First-principles data

ordered Cd0.2Zn0.8O (I4/mmm) by PBEsol -> average volume per atom 10.5 Å3/atom
Al3 Cu1 Rh1 (I4mm) by PBEsol -> average volume per atom 13.7 Å3/atom
rocksaline MgWN2 by PET-OMat-S (machine-learned potential) -> average volume per atom 9.9 Å3/atom
Hf3GaN2 (Immm) by PBEsol -> average volume per atom 13.9 Å3/atom
SrPtGe3 (I4mm), -1.5% biaxial strain in the (001) plane by r2SCAN -> average volume per atom 20.3 Å3/atom
Ag3 Ni3 Sn2 (P4mm) by PBEsol -> average volume per atom 15.2 Å3/atom
Cd3Pb2Se3TeS (Cm) by PET-OMat-S (machine-learned potential) -> average volume per atom 34.2 Å3/atom
ordered PtS1.5Se0.25Te0.25 (P3m1) by r²SCAN+rVV10 -> average volume per atom 19.7 Å3/atom
elemental selenium (P42/mnm) by rVV10 (remark: doubtful: the k-mesh, or the interpolation on it, may be too coarse) -> average volume per atom 27.2 Å3/atom [experimental value: Se (P21/c): volume 30.28 Å³/atom (diffraction)]
Al2 Ga1 In3 N6 (Pm), 50% unlike-species pairs, Pm ordering by PET-MAD-S 1.6 (machine-learned potential) -> average volume per atom 12.9 Å3/atom
Ba1 Sb3 (P21/c) by LDA -> average volume per atom 33.7 Å3/atom
C4 Hf3 O2 S2 Sn5 (Pm) by PBEsol -> average volume per atom 16.0 Å3/atom
Co1 Fe2 Ni1 (P4/mmm) by EAM (force field) (remark: doubtful: it relaxed to a cell whose proportions differ from the given one's by over 8%) -> average volume per atom 11.5 Å3/atom
GaAl5P4As2 (Cm), -2% biaxial strain in the (001) plane by r2SCAN -> average volume per atom 20.7 Å3/atom
TaCo2Al (Fm-3m) by PBEsol -> average volume per atom 12.8 Å3/atom
Ir1 Ru8 (I4/mmm) by r2SCAN -> average volume per atom 13.6 Å3/atom
molybdenum(IV) selenide (P-6m2) by rev-vdW-DF2 -> average volume per atom 21.1 Å3/atom
Al11 Cr4 (P-1), P = 12 GPa by r2SCAN (remark: doubtful: the cells may differ in a second way, such as a distortion that only some of them made, so their differences needn't come from the stated change) -> average volume per atom 13.2 Å3/atom
Fr2TeCl6 (Fm-3m), +2.4% biaxial strain in the (110) plane by r2SCAN -> average volume per atom 35.1 Å3/atom
BaSrPd2Rh4In8 (P2/m) by r2SCAN -> average volume per atom 22.4 Å3/atom
Cd5 Sr1 (F-43m) by r2SCAN -> average volume per atom 25.2 Å3/atom
O6 S1 Sb2 (Ccce) by HSE06 -> average volume per atom 12.5 Å3/atom
ordered MgGeP1.5As0.5 (C2) by HSE06 -> average volume per atom 22.7 Å3/atom
Au6 Mg1 Pt1 (I4/mmm) by MS0 -> average volume per atom 16.4 Å3/atom